PBEsol run on Br1 N1 Zr1, sheet, +2% biaxial strain in its plane finished: electron affinity = 4.88 eV
PBE run on Al4 As1 P2 Sb1 (R3m) (remark: doubtful) finished: static dielectric constant = 11.6
PW91 run on S1 Se1 V1, sheet finished: magnetic moment = 0.32 μB/atom
PBEsol run on N4 Nb1 Ta2 Ti1 (P3m1), -0.5% biaxial strain in the (0001) plane finished: strain normal to the (0001) plane = 0.265 %
PET-OMAD-S (machine-learned potential) run on Hf1 Si2 W1 (P4/mmm) finished: formation energy = -0.27 eV/atom
SevenNet-0 (machine-learned potential) run on Ni4In7Sb (R3m) finished: shear modulus (Hill average) = 19.85 GPa, Young's modulus (Hill average) = 54.83 GPa, elastic constant C11 = 102.2 GPa, elastic constant C12 = 63.40 GPa, elastic constant C13 = 64.94 GPa, elastic constant C33 = 100.2 GPa
PBEsol run on Fe2 Si1 V1 (Fm-3m), on the lattice of MnFe2Si finished: magnetic moment = 0.19 μB/atom
PET-OMat-S (machine-learned potential) run on Hf2 Lu1 Zr1 (Pmm2) finished: formation energy = 0.04 eV/atom
PBEsol run on BaPbSn2O6 (P4/mmm) (remark: doubtful) finished: hole mass (harmonic mean over directions) = 1.415 m_e
LDA run on Co1 H11 Na1 Zr2 (C2/m) finished: density of states within about 0.4 eV of the Fermi level = 0.145 states/eV per atom
MACE-MPA-0 (machine-learned potential) run on Al8 Mo1 Ti3 (Amm2), +1.5% uniaxial strain along [100], other dimensions held finished: energy relative to the unstrained cell = 1.892 meV/atom, uniaxial stress, positive in tension = 2.566 GPa
r2SCAN+rVV10 run on C1 Pb1 Sn1 Ta1 (R3m) finished: density = 10.09 g/cm³, mean distance to the nearest neighbour = 2.309 Å, lattice constant a = 3.353 Å, lattice constant c = 52.62 Å, mean distance from the Ta site to its first shell of neighbours = 2.038 Å
r²SCAN run on Al6 Ga1 P7 (Cm), -3% biaxial strain in the (010) plane finished: lattice constant a = 16.36 Å, lattice constant b = 3.952 Å, lattice constant c = 9.196 Å, density = 2.701 g/cm³, mean distance to the nearest neighbour = 2.325 Å, shortest distance from Ga to its first shell of neighbours = 2.324 Å
PBEsol run on Al1 As2 Ga2 P1 (C2) finished: volume = 21.9 Å³/atom
PBE run on BeLu2P2S (P-6m2) finished: volume = 23.9 Å³/atom
r2SCAN+D3(BJ) run on InGa3Se4 (P3m1) finished: hole mass (harmonic mean over directions) = 0.288 m_e
PET-OMAD-S (machine-learned potential) run on B5 P3 Sb2 (R3m) finished: lowest optical phonon at the zone centre (negative if imaginary) = 69.59 cm⁻¹
vdW-DF-C09 run on Bi1 Sb1 (R3m) finished: lowest optical phonon at the zone centre (negative if imaginary) = 84.48 cm⁻¹
SCAN run on Cu1 Ga1 S2 (P3m1) finished: density of states within about 0.2 eV of the Fermi level = 0.117 states/eV per atom
r²SCAN run on Nb1 P2 Ta1 (Pmm2), -0.5% biaxial strain in the (010) plane finished: density of states within about 0.2 eV of the Fermi level = 0.095 states/eV per atom, energy relative to the unstrained cell = 0.928 meV/atom, mean in-plane stress, positive in tension = -1.739 GPa
LDA run on Al1 Ga2 N3 (Cmc21) finished: computed band gap = 2.63 eV [observed: Al1 Ga2 N3 (alloy, P63mc): band gap = 4.09 eV (film, photoluminescence peak)]
HSE06@PBE run on Nb2 O5 (I4/mmm), at 2 GPa finished: computed band gap = 2.95 eV [observed: Nb2 O5 (phase not stated) at ambient pressure: band gap = 3.4 eV (approximate)]
LDA run on In6Se7 (P21/m) finished: computed band gap = 0.00 eV [observed: band gap = 0.77 eV (20 K, microtransmittance)]
HSE06@PBE run on O5 Sb1 Ta1 (I4mm) finished: computed band gap = 3.59 eV